When tetragonal AuKSe2 (P4/mbm) ((100) in-plane biaxial strain of -2%) is calculated with DFT (PBEsol), the atomic volume is 26.5 Å³/atom. Experimentally, unstrained AuKSe2 (P4/mbm) has a volume of 27.16 Å³/atom (diffraction). We ran DFT (PBEsol) on orthorhombic NOP (I212121) and found that its bulk modulus K is 49 GPa. As measured, NOP (cristobalite-type, I-42d) has a bulk modulus of 59.8 GPa (single crystal, 298 K, fourth-order Birch-Murnaghan fit to 55 GPa, single-crystal X-ray diffraction). When monoclinic O8P2SrTa (C2/m) ((001) in-plane biaxial strain of +2%) is calculated with MN15-L, the DOS within ~0.4 eV of E_F is 0.256 states/eV per atom. When Au (R-3m) is calculated with DFT (PBEsol), the DOS within ~0.2 eV of E_F is 0.291 states/eV per atom, the avg. Fermi velocity v_F is 12.67 10⁵ m/s, the intraband plasma frequency ω_p (isotropic average) is 8.679 eV, the basal-plane Drude plasma energy ħω_p is 8.708 eV, the c-axis Drude plasma frequency is 8.621 eV and the bulk resistivity × MFP, directional mean is 8.509 10⁻¹⁶ Ω m². Experimentally, Au (Fm-3m) has a plasma energy of 8.6 eV (Drude fit to optical data) and a plasma energy of 8.7 eV. Experimentally, Au (phase not stated) has a plasma energy of 9.03 eV (Drude parameter).